Simulation summary

Al<sub>4</sub>La<sub>2</sub>Pd<sub>3</sub>Pt in #115, Ga<sub>Al</sub> center (site 2 of 3), site fraction 1/16
functional: DFT (r2SCAN)
N(E) within ~0.4 eV of E<sub>F</sub>: 0.682 states/eV per atom

(11-20)-oriented AgAuCoSn<sub>2</sub> surface in #156, film thickness 4.3 Å
functional: DFT-LDA
remark: doubtful: it includes the strain energy of another functional's geometry
γ<sub>surf</sub>: 1.0 J/m²

Nb<sub>2</sub>O<sub>5</sub> in #12, Cr<sub>Nb</sub> center, site fraction 1/8
functional: DD-RSH-CAM
computed widest band gap in the vicinity of the Fermi level: 4.535 eV
computed HOMO-LUMO energy gap ΔE<sub>HL</sub>: 4.535 eV
total spin magnetic moment of the cell: 1 μ_B
maximum local spin moment: 1.343 μ_B
measured: Nb2O5 (phase not stated): band gap = 3.4 eV (n-type)

In<sub>5</sub>Pd<sub>6</sub>Zn in #12
functional: DFT (r2SCAN)
shortest interatomic contact: 2.690 Å

N5S5Cl in C2/c
functional: DD-r²SCANH
computed widest band gap in the vicinity of the Fermi level: 2.685 eV
computed HOMO-LUMO energy gap ΔE<sub>HL</sub>: 2.685 eV

Cl<sub>6</sub>Na<sub>2</sub>Pd, neutral V<sub>Na</sub> center in a sheet, 36-atom host supercell
functional: HSEsol
remark: doubtful
IP: 8.5 eV

B<sub>2</sub>Ba<sub>2</sub>CdO<sub>6</sub>, (100) surface slab, t ≈ 8 Å, outermost Ba atoms replaced with Ca
functional: DFT (PBEsol)
IP: 5.4 eV

In4GaNAs4 in I-4, (100) surface, 4.5 Å film
functional: PET-OMat-S (machine-learned potential)
γ<sub>surf</sub>: 0.8 J/m²

AlIr<sub>2</sub>SbTa<sub>2</sub> in #122
functional: DFT (r2SCAN)
cell length a: 6.104 Å
lattice constant c: 12.21 Å
mass per unit volume: 13.06 g/cm³
mean nearest-neighbor separation: 2.603 Å
shortest interatomic contact: 2.583 Å

(10-10)-oriented AlAs<sub>3</sub>Ga<sub>2</sub> surface in #157, film thickness 18.0 Å
functional: DFT (PBEsol)
computed min. direct gap: 1.077 eV

MgPdPtZr in #216
functional: hybrid DFT (HSE06)
N(E) within ~0.2 eV of E<sub>F</sub>: 0.498 states/eV per atom
mean carrier speed at the Fermi energy: 6.408 10⁵ m/s

AlCo<sub>2</sub>Fe in #139
functional: r²SCAN+rVV10
N(E) within ~0.4 eV of E<sub>F</sub>: 0.369 states/eV per atom
spin polarisation near the Fermi level: 2.86 %
maximum local spin moment: 2.941 μ_B
measured: CoFe0.5Al0.5 (Pm-3m): ordered moment = 2.68 μB (film, 10 nm, for Fe, 300 K, XMCD sum rules)

monazite-type CaO<sub>4</sub>S, neutral V<sub>O</sub> center (site 1 of 4), 24-atom host supercell
functional: RS-DDH
computed widest band gap in the vicinity of the Fermi level: 8.516 eV
computed HOMO-LUMO energy gap ΔE<sub>HL</sub>: 8.516 eV

cubic Al<sub>3</sub>Ti, Cd<sub>Ti</sub> center, x_Cd = 11.1%
functional: hybrid DFT (HSE06)
N(E) within ~0.4 eV of E<sub>F</sub>: 0.371 states/eV per atom

(11-20)-oriented Ge<sub>2</sub>STe surface in #160, film thickness 6.0 Å
functional: hybrid DFT (HSE06)
computed min. direct gap: 0.954 eV

Co2AgAl4 in R-3m, neutral Ag-on-Co antisite, 28-atom cell, from the pure elements
functional: DFT (PBEsol)
formation energy E<sub>f</sub>: 0.9 eV

Ag<sub>4</sub>AlAu in #65
functional: r²SCAN+D4+SOC
N(E) within ~0.4 eV of E<sub>F</sub>: 0.282 states/eV per atom

(11-20)-oriented CdHgSeTe surface in #160, film thickness 6.7 Å
functional: DFT (r2SCAN)
conduction band minimum below the vacuum level: 4.3 eV

Ga<sub>3</sub>In<sub>4</sub>N<sub>7</sub> in #119
functional: DFT (r2SCAN)
cell length a: 3.368 Å
lattice constant c: 33.74 Å

Mg2PbS3, (11-20) film, about 8 Å thick (on the ordered crystal's own axes), with Hg for the outermost Pb
functional: DFT (PBEsol)
computed min. direct gap: 0.999 eV

Ga<sub>4</sub>Pt<sub>6</sub>Sr in #187, neutral C<sub>i</sub> center, 33-atom host supercell
functional: HISS
N(E) within ~0.4 eV of E<sub>F</sub>: 0.284 states/eV per atom

(010)-oriented BrF<sub>3</sub>RbSb surface in #2, film thickness 6.8 Å
functional: SOGGA
IP: 5.9 eV

Cd<sub>4</sub>STe<sub>3</sub> in #25, Sb<sub>Cd</sub> center (next to 4 Te), site fraction 1/16
functional: DFT (PBEsol)
computed widest band gap in the vicinity of the Fermi level: 0.418 eV
computed HOMO-LUMO energy gap ΔE<sub>HL</sub>: 0.000 eV

Ti2TaNi in P4/mmm, (110) surface, 8.4 Å film
functional: SOGGA
N(E) within ~0.2 eV of E<sub>F</sub>: 1.256 states/eV per atom